At the DFT-PBEsol level, monoclinic BaSCl [C2/m] (remark: without LO-TO splitting) shows a highest zone-center phonon of 468 cm⁻¹.
According to MEAM (force field), orthorhombic Mn5Co [Amm2] (remark: without LO-TO splitting) has a highest zone-center phonon of 241 cm⁻¹.
According to PET-MAD-S 1.6 (machine-learned potential), tetragonal SnPb3S2SeTe [I4mm] (remark: without LO-TO splitting) has a highest zone-center phonon of 208 cm⁻¹.
At the MACE-MPA-0 (machine-learned potential) level, cubic K3MoTe4 [I-43m] (remark: without LO-TO splitting) shows a highest zone-center phonon of 233 cm⁻¹.
At the DFT-PBEsol level, orthorhombic V6Cr5In [Immm] (remark: without LO-TO splitting) shows a highest zone-center phonon of 335 cm⁻¹.
At the DFT-HSE06 level, tetragonal Zr3C2 [P4/mbm] (remark: without LO-TO splitting) shows a highest zone-center phonon of 550 cm⁻¹.
According to PET-OMat-S (machine-learned potential), tetragonal NbCu2Co [P4/mmm] (remark: without LO-TO splitting) has a highest zone-center phonon of 231 cm⁻¹.
At the rigid-ion Morse (force field) level, tetragonal Ca4ZnO5 [I4] (remark: without LO-TO splitting) shows a highest zone-center phonon of 564 cm⁻¹.
At the PET-OMat-S (machine-learned potential) level, monoclinic Ag2SiS3 [Cc] (remark: without LO-TO splitting) shows a highest zone-center phonon of 548 cm⁻¹.
According to AM05, Li8Cu [I4/mmm] (remark: without LO-TO splitting) has a highest zone-center phonon of 392 cm⁻¹.
At the SevenNet-l3i5+D3(BJ) (machine-learned potential) level, rhombohedral NaScTi2O6 [R3] (remark: without LO-TO splitting) shows a highest zone-center phonon of 780 cm⁻¹.
According to PET-MAD-S 1.6 (machine-learned potential), trigonal YScAu2Ge2 [P3m1] (remark: without LO-TO splitting) has a highest zone-center phonon of 226 cm⁻¹.
According to DFT-PBEsol, Lu3ZnN [P4/mmm] (remark: without LO-TO splitting) has a highest zone-center phonon of 347 cm⁻¹.
At the DFT-r2SCAN level, rhombohedral V3Te4 [R-3] (remark: without LO-TO splitting) shows a highest zone-center phonon of 278 cm⁻¹.
According to PET-OMAD-S (machine-learned potential), orthorhombic Ba2CdAs2 [Ibam] (remark: without LO-TO splitting) has a highest zone-center phonon of 178 cm⁻¹.
According to PET-MAD-S 1.6 (machine-learned potential), rhombohedral PbTa6C3Ge4 [R3m] (remark: without LO-TO splitting) has a highest zone-center phonon of 773 cm⁻¹.
According to MACE-MPA-0 (machine-learned potential), tetragonal Pt8Cu [I4/mmm] (remark: without LO-TO splitting) has a highest zone-center phonon of 172 cm⁻¹.
According to r2SCAN+D3(BJ), triclinic C6H4ClNO2 [P1] (at 2 gigapascals) (remark: without LO-TO splitting) has a highest zone-center phonon of 3236 cm⁻¹.
At the DFT-PBEsol level, rhombohedral KNa2YCl6 [R3] (remark: without LO-TO splitting) shows a highest zone-center phonon of 263 cm⁻¹.
According to MEAM (force field), tetragonal Fe5CoNi2 [I4/mmm] (remark: without LO-TO splitting) has a highest zone-center phonon of 276 cm⁻¹.
At the DFT-PBEsol level, beta-cristobalite-type GeO2 [I-42d] (remark: without LO-TO splitting) shows a highest zone-center phonon of 895 cm⁻¹. Measurements on GeO2 (rutile-type, P42/mnm) find a highest zone-centre phonon of 873 cm⁻¹ (300 K, micro-Raman spectroscopy).
At the N12 level, tetragonal LiCa2CuO4 [P4/mmm] (remark: without LO-TO splitting) shows a highest zone-center phonon of 635 cm⁻¹.
According to PET-OMat-S (machine-learned potential), orthorhombic Fe3CoNi8 [Cmmm] (remark: without LO-TO splitting) has a highest zone-center phonon of 279 cm⁻¹.
At the EAM (force field) level, trigonal Ti3Mo2Cu [P-3m1] (remark: without LO-TO splitting) shows a highest zone-center phonon of 267 cm⁻¹.